Calculated properties

MnNbVO6 [R3, No. 146] / r²SCAN / net magnetization 0.18 Bohr magnetons per atom
PtPdGeSi [Pm], +0.8% uniaxial strain along [100] / GGA-PBEsol / volume per atom 15.4 Å³ per atom
Sr2HfTiO6 [Amm2, No. 38], +3% shear, axes [001] and [100] / r²SCAN / electron effective mass m* 1.95 m_0
BaSrTi2O6 (BST50) [Fm-3m, No. 225], (111) in-plane biaxial strain of +1% / PET-MAD-S 1.6 (machine-learned potential) / elastic strain energy 2.831 meV/atom / ⟨σ_∥⟩ (tension positive) 3.615 GPa
YGaAl2O6 [R32, No. 155], (0001) in-plane biaxial strain of +2% / HSE06@PBE / calculated electronic band gap 3.97 eV
Sn3S5Se [P3m1, No. 156], +1% axial strain in the [11-20] direction / PBE+D3(BJ) / average transverse strain -0.299 %
Cd3HgZn2S6 [Cm, No. 8] / SCAN / directionally averaged hole effective mass (harmonic mean) 0.380 m_0
InAlSb2 [Ima2, No. 46] / PET-OMat-S (machine-learned potential) / total-energy difference E − E(ordered F-43m) -3.190 meV/atom
Cu2WS4, sheet, +4% uniaxial strain in its plane, at right angles to a shortest lattice vector, other dimensions held / GGA-PBEsol (remark: without LO-TO splitting) / highest phonon wavenumber at q = 0 (without LO–TO splitting) 452 cm^-1
Ag3SbO3 [I-43m, No. 217] / SevenNet-l3i5 (machine-learned potential) / longitudinal wave velocity of the polycrystalline aggregate 3.085 km s⁻¹ / v_t (polycrystal) 1.089 km s⁻¹ / Debye temperature (elastic) 145.3 K
t-hafnia, -3.6% (001) biaxial strain, out-of-plane dimension fixed / LDA / elastic strain energy 62.42 meV/atom / ⟨σ_∥⟩ (tension positive) -28.47 GPa
Sc3AlIn2N6 [P31m, No. 157], same cell size and shape as Ga3AlIn2N6 / GGA-PBEsol / average nearest-neighbor distance 1.947 angstrom / mean bond length between the Sc site and its 4 nearest neighbours 2.014 angstrom
ScBi2GaO6 [R3, No. 146] / SevenNet-l3i5 (machine-learned potential) / softest optical mode frequency at q = 0 (negative if unstable) 78.88 cm^-1
antifluorite potassium hexachloroplatinate(IV) / GW (G0W0@PBE) / calculated direct band gap 4.010 eV
BaTiV2O8 [I-4m2, No. 119], 6 GPa / LDA+U / calculated direct band gap 1.897 eV
W2Ti2S7Se [Cm, No. 8] / GFN1-xTB (tight binding) / DOS within ~0.4 eV of E_F 0.632 states/eV per atom
TiMoN2 [R-3m, No. 166] / PET-OMAD-S (machine-learned potential) / incompressibility 296 GPa
Co3Si2 [P-6m2, No. 187] / WC / net magnetization 0.28 Bohr magnetons per atom
Ti5Nb [Pmm2], -2% biaxial strain in the (001) plane / GGA-PBE / volume per atom 17.0 Å³ per atom
Sc2InGaO6 [Cm, No. 8], -0.75% axial strain in the [010] direction / GGA-PBE / longest In bond length in the first coordination shell 2.300 angstrom / average transverse strain -0.601 %
SnSb2S2Te2, 2D slab, strained +2% along both in-plane axes / GGA-PBE / elastic strain energy 5.034 meV/atom / mean in-plane 2D stress (positive = tensile) 1.895 N/m / directionally averaged hole effective mass (harmonic mean) 0.300 m_0
WTiV2O8 [P2/m, No. 10], +1.5% axial strain in the [001] direction / GGA-PBE / lattice parameter a 4.651 angstrom / b 2.899 angstrom / lattice parameter c 9.523 angstrom / crystal density 5.970 g cm⁻³ / average nearest-neighbor distance 1.941 angstrom / distance from tungsten to the closest atom in its first coordination shell 1.930 angstrom
NbMo [Cmm2, No. 35], (001) in-plane biaxial strain of -1.5% / LDA / DOS within ~0.2 eV of E_F 0.651 states/eV per atom
face-centered cubic palladium / SevenNet-l3i5 (machine-learned potential) / volume per atom 15.5 Å³ per atom [experiment: volume 14.71 Å³/atom (diffraction)]
MoCrSi2 [P2_1, No. 4], (001) in-plane biaxial strain of -1.6% / GGA-PBEsol / DOS within ~0.2 eV of E_F 0.884 states/eV per atom / elastic strain energy 9.060 meV/atom / ⟨σ_∥⟩ (tension positive) -6.974 GPa
Mo5Ag [P2/m, No. 10] / EAM (force field) / incompressibility 206 GPa
zinc-blende ZnSe, (001) in-plane biaxial strain of +1% / GW (G0W0@PBEsol) / calculated electronic band gap 1.97 eV [experiment: unstrained ZnSe (F-43m): band gap 2.8 eV (bulk)]
InGa3O6 [Cm] / MACE-MPA-0+D3(BJ) (machine-learned potential) / volume per atom 11.6 Å³ per atom
TaTiAl2 [I4/mmm, No. 139] / GGA-PBE / crystal density 7.152 g cm⁻³ / average nearest-neighbor distance 2.828 angstrom / lattice parameter a 4.000 angstrom / lattice parameter c 8.208 angstrom / mean bond length between the Ti site and its 12 nearest neighbours 2.853 angstrom
Al2NP [P3m1, No. 156], (0001) in-plane biaxial strain of -1% / PET-OMat-S (machine-learned potential) (remark: without LO-TO splitting) / highest phonon wavenumber at q = 0 (without LO–TO splitting) 639 cm^-1
spinel cobalt orthosilicate, NSP calculation / GGA-PBEsol / volume per atom 8.8 Å³ per atom [experiment: Co2SiO4 (Pnma): volume 10.51 Å³/atom (2 K, diffraction)]
TiMoS2Se2 [P3m1, No. 156] / optB88-vdW / volume per atom 20.5 Å³ per atom